Calculated properties

Calculations on the NiCo2Rh (11-20) surface (No. 156) (3.8 Å film) with r²SCAN yield a density of states within about 0.2 eV of the Fermi level of 1.025 states/eV per atom, a spin polarisation near the Fermi level of -54.64 % and a largest spin moment on one atom of 2.109 μB.
Experiment gives TaSr2N3 (C2/c) a = 5.984, b = 11.283, c = 12.581 Å (powder, diffraction, on the paper's own axes). With HSE06, we obtain for TaSr2N3 (No. 15) a lattice constant a of 6.020 Å, a lattice constant b of 11.27 Å, a lattice constant c of 12.59 Å and a β of the conventional cell of 92.15 °.
With rVV10+SOC, we obtain for UTcC2 (Pnma) (remark: doubtful: it includes the strain energy of another functional's geometry) an energy of formation of -0.29 eV per atom.
Calculations on a Mn_Pb center (3-fold site) in minium (trilead tetraoxide) (1 in 12) with vdW-DF-cx (remark: doubtful: the moment doesn't fit the electron count, so bands are partly filled on this k-mesh) yield a net spin moment of the cell of 3.226 μB and a largest spin moment on one atom of 3.394 μB.
Calculations on Y8C2SeS3 (C2/m) with GGA-PBEsol yield a density of states within about 0.4 eV of the Fermi level of 0.546 states/eV per atom and an energy of mixing from Y4CS2 and Y4CSe2 in the Cmmm structure of 3.636 meV/atom.
Calculations on IrNaRb2Br6 (No. 164) with r2SCAN+SOC yield an energy of formation of -1.44 eV per atom.
Calculations on the (100) surface of KAuCl2 (C2/m) (8.1 Å film) with LDA yield a calculated smallest direct gap of 3.756 eV.
With GGA-PBEsol, we obtain for the Pd3Mo (1 0 0) surface (No. 139) (7.7 Å film) a work function of 5.02 eV.